* Si2CN4 [Aea2], +2.4% biaxial strain in the (001) plane: GGA-PBE longest distance from C to its first shell of neighbours 1.222 Å, strain normal to the (001) plane -1.311 %
* NiCu2 [I4/mmm], ε_biax = +1.6% in the (001) plane: DFT-LDA lowest optical phonon at the zone centre (negative if imaginary) 178.5 cm⁻¹
* ZrNbN2 [R-3m]: r2SCAN meta-GGA volume 11.4 Å³ per atom
* MoCrSe6 [Pm], at 3 GPa: rVV10 longest distance from Cr to its first shell of neighbours 2.312 Å, change in volume -12.59 %
* LaPbAlNbO6 [F-43m], at 10 GPa: PBE+SOC density of states within about 0.2 eV of the Fermi level 0.532 states/eV per atom
* Ba2ScTaO6 [P4/mmm]: r2SCAN meta-GGA lowest optical phonon at the zone centre (negative if imaginary) -99.96 cm⁻¹, mean electronic relative permittivity 4.648, long-wavelength refractive index (mean over directions) 2.156
* MoFe2Al [I4/mmm]: EAM (force field) (remark: doubtful) shear modulus (Hill average) 55.04 GPa, Young's modulus (Hill average) 146.8 GPa, Poisson's ratio (Hill average) 0.333, longitudinal speed of sound in a polycrystal 5.556 km/s, transverse speed of sound in a polycrystal 2.779 km/s, elastic Debye temperature 388.2 K
* ordered Na0.75Li0.25Cl0.75I0.25 [R3m], ε_biax = -1% in the (0001) plane: GGA-PBEsol calculated band gap 2.66 eV
* In4ScAlN6 [P3m1], at 10 GPa: PET-OMat-S (machine-learned potential) lowest optical phonon at the zone centre (negative if imaginary) 45.46 cm⁻¹
* MoSSe [P-6m2]: PBE+D3(BJ) bulk modulus 59 GPa
* SrCaGaTaO6 [I-4], (001)-plane biaxial strain: +3.6%, cell clamped out of plane: rev-vdW-DF2 calculated smallest direct gap 3.867 eV
* ordered Cd0.5Zn0.5S0.5Se0.5 [P3m1], fixed HgZnSSe cell: DFT-LDA electron effective mass 0.08 electron masses
* TiGeO4 [P-42_1m], fixed HfGeO4 cell: PBE+U hole mass (harmonic mean over directions) 1.719 m_e
* Ba2GeMoO6 [P4/mmm]: MACE-MPA-0 (machine-learned potential) shear modulus (Hill average) 73.78 GPa, Young's modulus (Hill average) 187.3 GPa, elastic constant C11 205.5 GPa, elastic constant C12 94.17 GPa, elastic constant C13 94.59 GPa, elastic constant C33 241.5 GPa
* Ta2S5 [Pbam], at 3 GPa: r2SCAN meta-GGA calculated band gap 0.69 eV
* copper indium disulfide (CuInS2) [R3m]: GGA-PBE volume 20.2 Å³ per atom; vs lab value: CuInS2 (I-42d): volume 21.20 Å³/atom (diffraction)
* ordered In0.2Sc0.6Al0.2N [R3m]: MACE-MPA-0 (machine-learned potential) lowest optical phonon at the zone centre (negative if imaginary) 92.13 cm⁻¹
* ordered WS1.5Se0.5 [P3m1], at 3 GPa: PBE+D3(BJ) change in volume -4.495 %
* lanthanum yttriate (LaYO3) [P3m1]: GGA-PBE calculated smallest direct gap 4.428 eV
* Au2Pb [Fd-3m], +2% biaxial strain in the (001) plane: PET-OMat-S (machine-learned potential) energy relative to the unstrained cell 0.608 meV/atom, mean in-plane stress, positive in tension 0.343 GPa
* tin(II) oxide (SnO), two-dimensional (2D) nanosheet, +2% in-plane uniaxial strain perpendicular to the shortest lattice vector: GGA-PBEsol (remark: doubtful) lattice constant b 3.846 Å
* Hf3WGe3Si5 [P2], on the lattice of Ti3WGe3Si5: r2SCAN meta-GGA mean distance to the nearest neighbour 2.542 Å, mean distance from the Hf site to its first shell of neighbours 2.818 Å
* ordered Ge0.5Sn0.5O2 [Cmmm]: SevenNet-l3i5+D3(BJ) (machine-learned potential) formation energy -1.69 eV per atom
* Pd5Al3 [Pbam], ε_biax = +1.5% in the (010) plane: PET-OMat-S (machine-learned potential) energy relative to the unstrained cell 4.361 meV/atom, mean in-plane stress, positive in tension 3.072 GPa
* CuInO2 [P4mm]: rSCAN density of states within about 0.2 eV of the Fermi level 0.285 states/eV per atom, mean Fermi velocity 5.694 10⁵ m/s
* Ta2Nb2CN3 [P4/mmm], at 4 GPa: r2SCAN meta-GGA volume 10.7 Å³ per atom
* delafossite AuAlO2 [R-3m]: GGA-PBE bulk modulus 173 GPa
* ZrSi3O8 [Fmm2]: rigid-ion Morse (force field) volume 21.2 Å³ per atom
* wurtzite aluminium antimonide, (11-20)-plane biaxial strain: +2.4%, cell clamped out of plane: GGA-PBE energy relative to the unstrained cell 12.30 meV/atom, mean in-plane stress, positive in tension 2.615 GPa
* bismuth diselenide (BiSe2) [C2/m]: PBE+D3(BJ) shortest distance from Bi to another atom 2.771 Å
* HfVCSi [R3m], at 10 GPa: GGA-PBEsol mean Fermi velocity 2.904 10⁵ m/s, spin polarisation near the Fermi level 1.23 %, largest spin moment on one atom 0.281 μB
* FePdAs2Se2 [P2_1]: DFT-LDA volume 16.7 Å³ per atom